formula & symmetry & case & theory & remark & result & expt. \\
\hline
Mo3 Sb2 Ta3 & #155 & - & DFT (PBEsol) & without LO-TO splitting & highest-frequency Γ mode without LO–TO splitting 244 cm-1 & - \\
Fe6 Pb5 Sn1 & #44 & - & SevenNet-l3i5 (machine-learned potential) & - & v$_{t}$ (polycrystal) 1.804 km/s; Debye characteristic temperature from elastic data 222.3 K & - \\
L12 TiPd3 & Pm-3m & +0.75% biaxial strain in the (111) plane & SevenNet-l3i5 (machine-learned potential) & - & minimum optical phonon frequency ω$_{min}$ at the Γ point (imaginary modes negative) 21.06 cm-1 & - \\
Ba3 La1 & #187 & - & SevenNet-0 (machine-learned potential) & - & compression modulus 10 GPa & - \\
H1 Na1 S1 & #11 & using the NaHSe cell parameters & DFT (r2SCAN) & - & theoretical bandgap 3.57 eV & - \\
Al1 Ti1 & #194 & - & MS2 & - & atomic volume 16.6 Å³/atom & - \\
F5 Fr2 Rh1 & #123 & - & r²SCAN+D3(BJ) & - & net magnetic moment μ 0.00 Bohr magnetons per atom & - \\
SrZnAsF & P4/nmm & on the lattice of BaZnAsF & HSE06@PBE & - & theoretical bandgap 1.35 eV & - \\
cubic perovskite CaTiO$_{3}$ & - & - & HISS & - & atomic volume 11.2 Å³/atom & CaTiO3 (Pnma): volume = 11.18 Å³/atom (298 K, diffraction) \\
In4 N3 Sb1 & #6 & - & DFT (r2SCAN) & - & unit-cell parameter a 6.233 Å; lattice parameter b 3.688 Å; unit-cell parameter c 6.756 Å; density 6.664 g/cc; mean nearest-neighbor separation 2.250 Å; cell angle beta (conventional cell) 91.23 deg & - \\
α-MgH$_{2}$ & #136 & - & HSE06+BSE & - & binding energy E$_{bind}$ of the lowest momentum-direct exciton 0.635 eV; lowest dipole-allowed exciton energy 5.169 eV; n at 589 nm including e–h interaction 2.161 & refractive index = 1.95 (at 589 nm, middle principal value) \\
Al6 As4 Ga1 Sb3 & #160 & - & hybrid DFT (HSE06) & - & theoretical minimum vertical band gap 0.676 eV; m$_{h}$* (harmonic average over directions) 0.271 m0 & - \\
Al1 Ru2 Sc2 & #71 & - & DFT (r2SCAN) & - & near-Fermi-level density of states (DOS, window half-width ≈ 0.2 eV) 0.633 states/eV per atom & - \\
Ir1 K1 S2 & #164 & - & PET-MAD-S 1.6 (machine-learned potential) & - & formation energy per atom -0.87 eV per atom & - \\
ordered ZrW$_{0.5}$Mo$_{0.5}$ & #99 & - & hybrid DFT (HSE06) & - & theoretical bandgap 0.00 eV & - \\
Hf1 Ni1 Pt1 Zn1 & #216 & (111)-plane biaxial strain: -1% & hybrid DFT (HSE06) & - & near-Fermi-level density of states (DOS, window half-width ≈ 0.2 eV) 0.446 states/eV per atom; mean carrier speed at the Fermi energy 6.466 10⁵ m/s; E$_{strained}$ − E$_{unstrained}$ 2.755 meV/atom; average in-plane normal stress (+ tensile, − compressive) -2.705 GPa & - \\
Ga1 Mg2 N4 P1 & #31 & (001)-plane biaxial strain: +1.6% & DFT (PBEsol) & - & static relative permittivity 9.7 & - \\
K3AuS2 & R-3c & - & DFT (PBEsol) & - & average electron effective mass 0.53 m0 & - \\
Ge2SSe3 & P-1 & on the lattice of Hf2SSe3 & r²SCAN+rVV10 & - & mean nearest-neighbor separation 2.536 Å; average of the 6 shortest interatomic distances from the Ge site 2.578 Å & - \\
CaMg2PAs & P3m1 & - & hybrid DFT (HSE06) & - & theoretical bandgap 2.02 eV & - \\
orthorhombic SiSe$_{2}$ & #72 & under 1 GPa pressure & HSE06+D3(BJ) & - & theoretical bandgap 2.46 eV & SiSe2 (phase not stated) at ambient pressure: band gap = 2.4 eV \\
RbYS2 & R3m & - & DFT (r2SCAN) & - & atomic volume 27.5 Å³/atom & RbYS2 (R-3m): volume = 26.95 Å³/atom (302 K, diffraction) \\
VCdBr4 & C2/m & - & r²SCAN+rVV10 & - & average electron effective mass 0.36 m0 & - \\
Al3 Ba1 Zn1 & #119 & - & optB86b-vdW & - & near-Fermi-level density of states (DOS, window half-width ≈ 0.2 eV) 0.362 states/eV per atom & - \\